Computed values

rhombohedral BiSbSTe₂ (#160); r²SCAN+rVV10; lowest ω_opt(Γ) (< 0 if imaginary): 38.51 cm^-1
rhombohedral IrNiSi₄ (iridium nickel silicide) (#166); PET-OMat-S (machine-learned potential); lowest ω_opt(Γ) (< 0 if imaginary): 86.07 cm^-1
trigonal intermetallic AuInSn₂ (#164); PET-MAD-S 1.6 (machine-learned potential); lowest ω_opt(Γ) (< 0 if imaginary): 58.10 cm^-1
CdI2-type HfSe₂, under uniaxial strain of -0.5% in the [112̄0] direction; LDA; lowest ω_opt(Γ) (< 0 if imaginary): 94.96 cm^-1
cubic intermetallic Ni₃Pd (#225); PET-OMat-S (machine-learned potential); lowest ω_opt(Γ) (< 0 if imaginary): 168.7 cm^-1
tetragonal ordered InP₀.₅As₀.₅ (#115), [001] axis strained by +4.5%, remaining dimensions unchanged; LDA; lowest ω_opt(Γ) (< 0 if imaginary): 60.73 cm^-1
tetragonal LaBeSbO (#129); MACE-MPA-0 (machine-learned potential); lowest ω_opt(Γ) (< 0 if imaginary): 62.51 cm^-1
orthorhombic TiSi (titanium silicide) (#65), [010], [001] shear strain component = +3.38%; LDA; lowest ω_opt(Γ) (< 0 if imaginary): 133.8 cm^-1
tetragonal intermetallic ZrTiCo₂Bi₂ (#115); BLYP; lowest ω_opt(Γ) (< 0 if imaginary): 57.44 cm^-1
hexagonal intermetallic WSn₂ (#181); MACE-MPA-0 (machine-learned potential); lowest ω_opt(Γ) (< 0 if imaginary): 50.97 cm^-1
InN (F-43m), -3% biaxial strain in the (001) plane; PET-OMAD-S+D3(BJ) (machine-learned potential); lowest ω_opt(Γ) (< 0 if imaginary): 470.6 cm^-1
Cu2AuIn (F-43m), at 8 GPa; SevenNet-l3i5 (machine-learned potential); lowest ω_opt(Γ) (< 0 if imaginary): 94.72 cm^-1
GeHf2O6 (C222); SevenNet-0 (machine-learned potential); lowest ω_opt(Γ) (< 0 if imaginary): -64.25 cm^-1
InGa3Te4 (P3m1); PET-OMat-S+D3(BJ) (machine-learned potential); lowest ω_opt(Γ) (< 0 if imaginary): 19.93 cm^-1
SnCdSeTe (P4/mmm), on the lattice of SnGeSeTe; PBEsol; lowest ω_opt(Γ) (< 0 if imaginary): -39.95 cm^-1
tetragonal Na₄MnTe₂Cl₂ (#139); SevenNet-l3i5 (machine-learned potential) (remark: not the ground state); lowest ω_opt(Γ) (< 0 if imaginary): -38.07 cm^-1
trigonal ZnSiN₂ (#156), under biaxial strain of +3.6% in the (0001) plane; LDA; lowest ω_opt(Γ) (< 0 if imaginary): 167.4 cm^-1
LaLuO3 (P3m1), +1.5% biaxial strain in the (0001) plane; PBEsol; lowest ω_opt(Γ) (< 0 if imaginary): 99.27 cm^-1; direction-averaged optical dielectric constant: 4.615
tetragonal K₂CaH₂Br₂ (#123); PBE+D3(BJ); lowest ω_opt(Γ) (< 0 if imaginary): 39.07 cm^-1
monoclinic SbNbO₄ (#14), P1̄ starting geometry; PBEsol; lowest ω_opt(Γ) (< 0 if imaginary): 51.42 cm^-1; direction-averaged optical dielectric constant: 6.168; polarization-averaged long-wavelength refractive index: 2.484 [measured: SbNbO4 (stibiocolumbite, Pna21): refractive index 2.42 (at 589 nm, least principal value)]
WRe (Cmmm), +2% biaxial strain in the (100) plane; r2SCAN (remark: doubtful: differences from other cells or methods may come from unequal k-meshes, smearings or other settings); lowest ω_opt(Γ) (< 0 if imaginary): 93.97 cm^-1
SnSe₂ (tin selenide), nanosheet; CHGNet 0.3.0 (machine-learned potential); lowest ω_opt(Γ) (< 0 if imaginary): -36.07 cm^-1
HT-clinoenstatite MgSiO₃, under uniaxial strain of +1% in the [100] direction; PBE; lowest ω_opt(Γ) (< 0 if imaginary): 120.5 cm^-1; direction-averaged optical dielectric constant: 2.779; polarization-averaged long-wavelength refractive index: 1.667 [measured: unstrained MgSiO3 (Pbca): electronic permittivity 2.76 (along a, 60 K, polarised infrared reflectance); unstrained MgSiO3 (clinoenstatite): refractive index 1.654 (at 589 nm, single listed index)]
monoclinic La₂SiGeO₇ (#8); MACE-MPA-0+D3(BJ) (machine-learned potential); lowest ω_opt(Γ) (< 0 if imaginary): 52.48 cm^-1